Calculated properties

orthorhombic Cs₂CdTe₂ (Ibam, #72), nonmagnetic calculation
functional: PBE
volume per atom: 47.5 Å³ per atom

RbBr3 (I4/mcm)
functional: HSE06
computed energy gap: 3.05 eV

cubic Hf₂TcFe (Fm3̄m, #225)
functional: r2SCAN
magnetic moment: 0.00 μ_B/atom

rhombohedral RbBaAuC₄ (R3m, #160)
functional: DD-r²SCANH with spin-orbit coupling
DD-r²SCANH Eg(min. direct) − Eg(fundamental): 0.04 eV

orthorhombic BeAl₂S₄ (Pnma, #62)
functional: r²SCANh
volume per atom: 18.8 Å³ per atom

orthorhombic Sr₃Ca₂PtCd₂ (Fmmm, #69)
functional: r2SCAN
formation enthalpy: -0.43 eV per atom

orthorhombic LaNiGa₂ (Cmmm, #65)
functional: r2SCAN
B0: 91 GPa

alpha-MoSi2 (I4/mmm)
functional: r2SCAN
formation enthalpy: -0.47 eV per atom
experiment: formation enthalpy -137 kJ/mol (give or take 0.016, at 298 K, by combustion calorimetry)

trigonal ZnBr₂ (zinc(II) bromide) (P3₁21, #152)
functional: r²SCAN+rVV10
computed energy gap: 3.73 eV

PbAu2O4 (I41/a)
functional: PBE
volume per atom: 14.9 Å³ per atom

Na6(SO4)2S (Fm-3m)
functional: r²SCAN+rVV10
crystallographic density Dx: 2.51 g/cc
atomization energy per atom: 4.12 eV per atom

tetragonal CsRhPb₄ (I4/mcm, #140)
functional: r2SCAN
volume per atom: 34.6 Å³ per atom

monoclinic KLaGeSe₄ (P2₁, #4)
functional: PBE
computed direct gap Eg^dir: 1.65 eV

cubic V₃Fe (Pm3̄n, #223)
functional: r2SCAN
volume per atom: 12.4 Å³ per atom

Mg3BN3 (P63/m), start: r²SCAN
functional: GW (G₀W₀@r²SCAN)
computed energy gap: 3.66 eV

spinel MgTi2S4 (Fd-3m)
functional: PBE
formation enthalpy: -1.35 eV per atom

trigonal Th₃Zr₂Pt₅Sn₅ (P3m1, #156)
functional: r2SCAN
crystallographic density Dx: 11.39 g/cc
ΔE vs. competing phases: 65 meV per atom
atomization energy per atom: 6.03 eV per atom

edgarbaileyite (Hg₆Si₂O₇)
functional: r2SCAN
magnetic moment: 0.00 μ_B/atom

HfTiN2Cl2 (P21/m)
functional: r²SCAN+rVV10
volume per atom: 18.0 Å³ per atom

orthorhombic K₂PtS₂ (Immm, #71)
functional: r²SCAN+rVV10
energy liberated on incorporation of O₂: 5.07 eV per molecule
O₂ uptake by weight in the first reaction step: 19.0 %

cubic Zr₈H₉ (F4̄3m, #216)
functional: r2SCAN
formation enthalpy: -0.44 eV per atom

NiMnI2 (R3m)
functional: HSE06
computed energy gap: 2.01 eV

tetragonal Rb₂CrSnCl₆ (I4/m, #87)
functional: r²SCAN+U+rVV10
crystallographic density Dx: 3.27 g/cc
ΔE vs. competing phases: 39 meV per atom

trigonal K₂PtC₂ (P3̄m1, #164)
functional: HSE06
computed direct gap Eg^dir: 1.66 eV